Calculated properties

| crystal | space group | measured | method | result |
|---|---|---|---|---|
| antiperovskite Ca3NP | Pnma, orthorhombic | - | DD-RSH-CAM | offset of the lowest direct gap above the band gap calculated with DD-RSH-CAM 0.00 eV |
| potassium azide | P3_121, trigonal | - | DFT-HSE06 | calculated bandgap 6.06 eV |
| Ba2NiCl6 (barium nickel chloride) | Fm-3m, cubic | - | DFT-PBE | formation energy per atom -1.91 eV/atom |
| FeNi3H (iron nickel hydride) | Pm-3m, cubic | - | DFT-r2SCAN | volume per atom 9.1 Å³/atom |
| K2TiTeS2 | Cmcm | - | HSEsol | magnetic moment 0.00 Bohr magnetons per atom |
| RbInTe2 | I-4m2 | - | r²SCAN+rVV10 | magnetic moment 0.00 Bohr magnetons per atom |
| RbHfCl3 | P63/mmc | - | DFT-r2SCAN | crystal density 4.55 g/cm3; energy above the lowest-energy combination of other phases 279 meV atom⁻¹; crystal binding energy relative to isolated atoms 3.99 eV/atom; electronic density of states at the Fermi level N(EF) 0.19 per eV per atom |
| WMoSe4 (tungsten molybdenum selenide) | Pmma, orthorhombic | WMoSe4 (alloy, P63/mmc): smallest direct gap 1.6 eV (80 K, reflectance) | r²SCAN+rVV10 | calculated direct gap Eg^dir 1.34 eV |